Simulation summary

Formula & Symmetry & System & Functional & Remark & Result & measured \\
\hline
orthorhombic Nb6AsSe2 & Pnnm & - & RPBE & +3.12 eV on another face & carbon adsorption energy minus oxygen adsorption energy calculated with the RPBE functional 2.76 eV & - \\
rhombohedral NaSbSe2 & R-3m & - & r²SCAN+rVV10 & - & density 4.95 g/cm3; energy of cohesion 3.06 eV/atom & NaSbSe2 (β, NaCl type, high-temperature modification, Fm-3m): density 4.68 g/cm³ (directly measured, not X-ray density) \\
BaPdCu & Imma & - & r²SCAN+rVV10 & - & ΔEf -0.26 eV/atom & - \\
antiperovskite AlLa3N(211) surface & Pm-3m & - & r²SCAN & - & work function Φ 2.52 eV & - \\
Ti2PSe2 & P63/mmc & - & r²SCAN & - & mean atomic volume 19.9 Å^3/atom & - \\
tetragonal Ti2PbSrO6 & I4mm & - & HSE06 & - & theoretical band gap Eg 3.22 eV & Pb0.5Sr0.5TiO3 (alloy): optical gap 3.55 eV (film) \\
wurtzite BeO & P6_3mc & - & r²SCAN & - & bulk modulus B 225 GPa & bulk modulus 212 GPa \\
triclinic In2K6NHS5 & P1 & spin-paired calculation & r²SCAN+rVV10 & - & density 2.63 g/cm3; energy of cohesion 3.27 eV/atom & - \\
rhombohedral InLiS2(0001) surface & R-3m & - & r²SCAN+rVV10 & - & γ_surf 0.57 J m-2 & - \\
hexagonal IrLi & P6_3/mmc & - & r²SCAN+rVV10 & - & net magnetic moment μ 0.00 μB per atom & - \\
tetragonal AlIrMnTi & I-4m2 & - & r²SCAN & - & ΔEf -0.74 eV/atom & - \\
Pb2PdSn3O12 & Cmmm & (100) surface & r²SCAN+rVV10 & - & γ_surf 1.37 J m-2 & - \\
monoclinic Al2GeSiS6 & Cc & - & r²SCAN+rVV10 & - & ΔEf -0.86 eV/atom & - \\
WPt2 & Immm & (101) surface & PBEsol & - & γ_surf 2.39 J m-2 & - \\
YB3O6 & C2/c & - & r²SCAN & - & shear modulus G 69 GPa; elastic modulus (E) 166 GPa & - \\
CuAlTe2 & P-4m2 & - & r²SCAN & - & mean atomic volume 27.4 Å^3/atom & - \\
Cu4Al3Te7 & C2 & - & r²SCAN & - & theoretical band gap Eg 0.00 eV & - \\
monoclinic GeSeS & C2/c & - & an optimally tuned hybrid with spin-orbit coupling & - & theoretical band gap Eg 3.35 eV & - \\
hexagonal Al3BC(0001) surface & P6_3cm & - & r²SCAN & may be polar & γ_surf 1.84 J m-2 & - \\
ThTaN3 & Pnma & - & PBEsol & - & mean atomic volume 15.9 Å^3/atom & - \\
orthorhombic GeAs2Te4 & Pmn2_1 & - & rev-vdW-DF2 & - & net magnetic moment μ 0.00 μB per atom & - \\
monoclinic GeSi4C5 & P2_1 & - & r²SCAN+rVV10 & - & mean atomic volume 10.6 Å^3/atom & - \\
La2SnO & C2/c & - & HSEsol & - & theoretical band gap Eg 0.00 eV & - \\
orthorhombic Hf3YN5(130) surface & Cmcm & - & PBEsol & - & γ_surf 1.62 J m-2 & - \\
Mg2Zn & P63/mmc & (20-21) surface & r²SCAN & - & work function Φ 3.62 eV & - \\
orthorhombic Al2RhTb & Cmcm & - & r²SCAN & 4f moments left out & net magnetic moment μ 0.00 μB per atom & - \\
orthorhombic NiFe3(112) surface & Cmmm & - & r²SCAN & - & γ_surf 2.40 J m-2 & - \\
sinhalite (AlMgBO4) & - & - & HSE06 & - & theoretical minimum direct band gap 8.41 eV; density 3.47 g/cm3; energy above the convex hull of competing phases -14 meV/atom & density 3.45 g/cm³ (sinhalite, single crystal, 298 K, natural gem) \\
orthorhombic Ge2MoN4 & Imma & - & r²SCAN & - & shear modulus G 130 GPa; elastic modulus (E) 330 GPa & - \\
orthorhombic Ca3GeSe3S & Pmn2_1 & - & r²SCAN+rVV10 & - & density 3.93 g/cm3; energy above the convex hull of competing phases 39 meV/atom; energy of cohesion 4.55 eV/atom & - \\
CaLa2Co2ThO8 & P4/mmm & - & HSE06 & - & theoretical band gap Eg 2.94 eV & - \\
orthorhombic AgCuNb(001) surface & Cmme & - & r²SCAN & - & work function Φ 4.21 eV & - \\